| formula | space group | case | functional | remark | cell volume per atom [Å3/atom] | experimental value |
|---|---|---|---|---|---|---|
| BaCaTi2O6 (barium calcium titanium oxide) | P4/mmm | (001) biaxial strain, ε = +1.5% | CHGNet 0.3.0+D3(BJ) (machine-learned potential) | - | 12.4 | - |
| ZrTiSi2 | Cmmm | - | PBEsol | - | 15.8 | - |
| Ag-Cu-Sn compound Ag2CuSn | Pmm2 | - | LDA | - | 16.2 | - |
| manganese(II) selenide (MnSe) | P63/mmc | - | SCAN | not the ground state; doubtful: it relaxed to a cell whose proportions differ from the given one's by over 8% | 20.6 | MnSe (P63mc): volume 24.70 Å³/atom (diffraction) |
| 3R-molybdenum diselenide | R3m | (0001) biaxial strain, ε = +0.5% | rev-vdW-DF2 | - | 20.6 | - |
| AgCu | P3m1 | -0.75% biaxial strain in the (11-20) plane | EAM (force field) | - | 14.5 | - |
| Cd4S3Se | Pmm2 | (001) biaxial strain, ε = +0.8% | PBEsol | - | 25.7 | - |
| zincochromite (zinc chromite) | - | (001) biaxial strain, ε = +2.4% | rigid-ion Morse (force field) | not the ground state | 10.6 | unstrained ZnCr2O4 (Fd-3m): volume 10.32 Å³/atom (298 K, diffraction) |